First-principles data

Sc6P3TeSe2 (space group C2/m, #12) / DFT (r2SCAN) (remark: without LO-TO splitting) / top optical phonon: 366 cm-1
Ga4NAs3 (space group Pmm2, #25) / PET-OMat-S (machine-learned potential) (remark: without LO-TO splitting) / top optical phonon: 510 cm-1
TaFeCoPb (space group F-43m, #216) / DFT (r2SCAN) (remark: without LO-TO splitting) / top optical phonon: 206 cm-1
Hf3CO2 (space group Immm, #71), +2% equibiaxial strain in (001) / CHGNet 0.3.0 (machine-learned potential) (remark: without LO-TO splitting) / top optical phonon: 578 cm-1
Tl2SnZn2Te4 (space group C2/m, #12), keeping the Cs2SnZn2Te4 lattice / DFT-PBEsol (remark: without LO-TO splitting) / top optical phonon: 170 cm-1
VTi2SiC4 (space group P3m1, #156) / hybrid DFT (HSE06) (remark: without LO-TO splitting) / top optical phonon: 801 cm-1
Cd4Bi (space group P-3m1), on the lattice of In4Bi / PET-OMat-S (machine-learned potential) (remark: without LO-TO splitting) / top optical phonon: 74 cm-1
ordered PbS0.25Se0.5Te0.25 (space group P4/mmm, #123), -1% equibiaxial strain in (001) / DFT (r2SCAN) (remark: without LO-TO splitting) / top optical phonon: 175 cm-1
ScRh2Ag (space group P4/mmm, #123) / BEEF-vdW (remark: without LO-TO splitting) / top optical phonon: 213 cm-1
GeGaSbSe (space group P3m1, #156) / rVV10 (remark: without LO-TO splitting) / top optical phonon: 265 cm-1
BaSrPt (space group I4mm) / hybrid DFT (HSE06) (remark: without LO-TO splitting) / top optical phonon: 127 cm-1
TaMo6 (space group R-3m), +2% biaxial strain in the (0001) plane / DFT (r2SCAN) (remark: without LO-TO splitting) / top optical phonon: 240 cm-1
La3As2Bi (space group P-3m1) / hybrid DFT (HSE06) (remark: without LO-TO splitting) / top optical phonon: 176 cm-1
Ruddlesden-Popper Sr2TiO4 (space group I4/mmm), +1.5% biaxial strain in the (110) plane, other dimensions held / DFT (r2SCAN) (remark: without LO-TO splitting) / top optical phonon: 537 cm-1; vs measured: unstrained Sr2TiO4 (I4/mmm): highest zone-centre phonon = 578 cm⁻¹ (powder, Raman)
4H-SiC, under an applied pressure of 10 GPa / DFT-PBEsol (remark: without LO-TO splitting) / top optical phonon: 947 cm-1; vs measured: SiC (3-layer polytype, F-43m) at ambient pressure: highest zone-centre phonon = 795 cm⁻¹ (Raman)
PdCu4 (space group I4/m, #87) / hybrid DFT (HSE06) (remark: without LO-TO splitting) / top optical phonon: 211 cm-1